Q: What does r2SCAN+U+rVV10 give for Mn3PtO8 (R-3m)?
A: The B$_{0}$ is 80 GPa.

Task: estimate the r2SCAN result for monoclinic Gd2 Hf1 N3 (No. 12).
Answer: E$_{f}$ -1.9 eV/atom

Q: What does r2SCAN+rVV10 give for the (201) surface of orthorhombic O3 Rh1 Y1 (No. 62)?
A: The surface energy per unit area is 2.1 J/m^2.

Task: estimate the r2SCAN+rVV10 result for orthorhombic Cu1 Hf1 S3 Tl1 (No. 63).
Answer: E$_{f}$ -1.2 eV/atom

Q: What does r2SCAN give for Mg2Ti5C3 (R-3m)?
A: The B$_{0}$ is 116 GPa.

Q: What does r2SCAN give for the (010) surface of monoclinic Ag1 Cu1 Ge1 Se3 (No. 9)?
A: The surface energy per unit area is 0.3 J/m^2.

Task: estimate the r2SCAN result for orthorhombic Ca1 Pt1 Si2 (No. 63).
Answer: theoretical density 6.50 g cm⁻³, signed distance to the hull of all other phases (positive above) 10 meV atom⁻¹, E$_{coh}$ 5.13 eV/atom and Fermi-level density of states 0.37 per eV per atom

Q: What does G0W0 with the Bethe-Salpeter equation (from r2SCAN) give for rhombohedral CsIO$_{3}$ (caesium iodate) (No. 160)?
A: The calculated G0W0+BSE optical gap is 4.80 eV, the lowest G₀W₀-BSE excitation energy at Q = 0 is 4.80 eV and the calculated E$_{b}$ of the optical-gap exciton is 0.70 eV.
When CsIO3 (R3m) is measured, the band gap is 4.2 eV (powder).

Task: estimate the r2SCAN+rVV10 result for orthorhombic Mg1 O4 Sn1 Zn1 (No. 74).
Answer: average volume per atom 11 Å^3/atom

Task: estimate the r2SCAN+rVV10 result for orthorhombic Ag5 Ba2 Sn3 (No. 72).
Answer: E$_{f}$ -0.4 eV/atom

Q: What does r2SCAN+rVV10 give for Ge2As2Se5 (P-3m1)?
A: The exfoliation energy (E$_{exf}$) is 20.3 meV/Å^2.

Q: What does r2SCAN give for hexagonal O9 Si3 Sr1 Ti1 (No. 188)?
A: The E$_{f}$ is -3.2 eV/atom.